{"compound": "ScAlO3 perovskite", "system": "+1.2% biaxial strain in the (001) plane", "method": "PBE", "lattice constant a [angstrom]": 5.327, "unit cell dimension b [angstrom]": 7.387, "c-axis length [angstrom]": 4.934, "density ρ [g cm⁻³]": 4.103, "⟨d_NN⟩ [angstrom]": 1.946, "shortest Al–neighbor distance in the first coordination shell [angstrom]": 1.899, "experiment": "ScAlO3 (Pnma): a = 5.231, b = 7.2, c = 4.936 Å (293 K, diffraction, on the paper's own axes); unstrained ScAlO3 (perovskite, Pnma): density = 4.28 g/cm³"}